We ran evGW@r2SCAN on tetragonal ordered W0.75Mo0.25O3 [I4mm] (at 12 GPa) and found that its theoretical direct gap Eg,dir is 1.509 eV.
When monoclinic H3PSe4 [Cm] is calculated with HSE06+D3, the theoretical direct gap Eg,dir is 3.092 eV.
When USb2O6 [P-3m1] is calculated with HSE06 hybrid DFT, the theoretical direct gap Eg,dir is 2.395 eV.
When rhombohedral ordered Cd0.375Hg0.125Zn0.5Se [R3m] (at 6 GPa) is calculated with HSE06 hybrid DFT, the theoretical direct gap Eg,dir is 1.288 eV.
When cubic K2SiF6 is calculated with r2SCAN meta-GGA, the theoretical direct gap Eg,dir is 8.675 eV. As measured, K2SiF6 (Fm-3m) has an optical gap of 9.6 eV (powder, 7.3 K, exciton peak in synchrotron VUV luminescence excitation spectrum).
When monoclinic ordered CdS0.2Se0.2Te0.6 [Cm] (under biaxial strain of +4.5% in the (001) plane) is calculated with PBE0, the theoretical direct gap Eg,dir is 1.762 eV.
When NaCa2BiO5 [Immm] is calculated with mBJ, the theoretical direct gap Eg,dir is 2.918 eV.
We ran rev-vdW-DF2 on trigonal TiSnPtS6 [P-31c] and found that its theoretical direct gap Eg,dir is 0.597 eV.
We ran WC on wurtzite LiBr (at 4.5 GPa) and found that its theoretical direct gap Eg,dir is 5.178 eV. As measured, LiBr (NaCl structure, Fm-3m) at ambient pressure has a band gap of 7.6 eV.
When rhombohedral ScZn3AlO6 [R3m] is calculated with GW (G0W0@r2SCAN), the theoretical direct gap Eg,dir is 4.146 eV.
When orthorhombic Na2PdSe2 [Cmc2_1] is calculated with HSE06 hybrid DFT, the theoretical direct gap Eg,dir is 2.247 eV.
When AuS2Cl [C2221] (-0.5% uniaxial strain along [100]) is calculated with HSE06+D3, the theoretical direct gap Eg,dir is 1.900 eV, the median optical excitation energy is 3.239 eV, the strain energy is 0.225 meV per atom and the longitudinal stress in uniaxial tension (+) or compression (−) is -0.532 GPa.